DFT results

DFT (PBEsol) gives cubic NbCsO<sub>3</sub> an E<sub>f</sub> of -2.4 eV atom⁻¹. r2SCAN meta-GGA predicts that Pd<sub>5</sub>PtMn<sub>2</sub> in P4/mmm, #123 (with the lattice vectors of Mn<sub>2</sub>PtNi<sub>5</sub>) has a net magnetization of 1.1 μB per atom. DFT-LDA predicts that W2Mo2S7Se in Pm (remark: doubtful: the k-points may have missed a band edge, or a crossing of bands) has an electron band mass of 0.59 m_0. PET-OMat-S (machine-learned potential) gives VTa<sub>3</sub>O<sub>10</sub> in Amm2, #38 (remark: without LO-TO splitting) a top zone-centre optical mode of 994 cm-1. SevenNet-0 (machine-learned potential) gives NiCd<sub>2</sub>MgO<sub>4</sub> in P3m1, #156 (remark: without LO-TO splitting) a top zone-centre optical mode of 502 cm-1. PET-OMat-S (machine-learned potential) predicts that CuBa<sub>2</sub>O<sub>2</sub>Cl in R-3m, #166 (-2% (0001) biaxial strain) has a mean atomic volume of 25 Å³ per atom. In the lab, unstrained CuBa2O2Cl (R-3m) shows a volume of 24.99 Å³/atom (diffraction). DFT-LDA predicts that 2H-InAgO<sub>2</sub> (-3% biaxial strain parallel to (0001), zero out-of-plane strain) (remark: doubtful: the gap is so narrow that the bands may be inverted) has an electron band mass of 0.29 m_0. r2SCAN meta-GGA gives D023 Al<sub>3</sub>Ti in I4/mmm, #139 a density of 3.444 g/cm³, an avg. NN distance r<sub>NN</sub> of 2.741 Å, an a of 3.876 Å, a c-axis lattice parameter of 16.54 Å and a ⟨d<sub>NN</sub>⟩ (Ti site, 12-fold coordination) of 2.803 Å. When Al3Ti (I4/mmm) is measured, a = 5.435, c = 8.577 Å (tetragonal). When Al3Ti (D0_22, I4/mmm) is measured, the density is 3.369 g/cm³. DFT (PBEsol) gives ordered Ge<sub>0.75</sub>Si<sub>0.25</sub> in P3m1, #156 a frequency of the lowest Γ-point optical mode (negative values denote imaginary frequencies) of 51.76 cm-1. DFT (PBE) gives NiFe in R-3m (-0.8% biaxial strain in the (0001) plane) (remark: doubtful) a ΔE vs. the undeformed cell of 1.733 meV/atom. PBE+D4 predicts that MgBaSe<sub>2</sub> in R-3m, #166 (at 6 GPa) (remark: doubtful) has a frequency of the lowest Γ-point optical mode (negative values denote imaginary frequencies) of 120.7 cm-1. MACE-MPA-0 (machine-learned potential) gives MoIrGe2 in P21 (-2.4% biaxial strain in the (001) plane) a mean atomic volume of 15 Å³ per atom. DFT (PBEsol) predicts that ordered Sn<sub>0.25</sub>Ge<sub>0.25</sub>Si<sub>0.5</sub>O<sub>2</sub> in Pmmm, #47 (+1% uniaxial strain parallel to [010]) has a mean atomic volume of 9 Å³ per atom. DFT (PBEsol) gives ordered Ba<sub>0.5</sub>Sr<sub>0.5</sub>Hf<sub>0.5</sub>Zr<sub>0.5</sub>O<sub>3</sub> in R-3m, #166 a mean atomic volume of 14 Å³ per atom. GLLB-SC predicts that HfPbO<sub>3</sub> in Amm2, #38 (-1.2% (100) biaxial strain) has a computed energy gap of 4.8 eV. When unstrained HfPbO3 (perovskite, Pbam) is measured, the band gap is 3.4 eV (optical measurement). r2SCAN meta-GGA gives ordered Ba<sub>0.5</sub>Sr<sub>0.5</sub>ZrO<sub>3</sub> in Cmcm, #63 (-1.6% (001) biaxial strain) a longest center-to-vertex distance in the O coordination polyhedron of 2.123 Å and a lattice strain Δd/d<sub>0</sub> of the (001) planes of 1.230 %.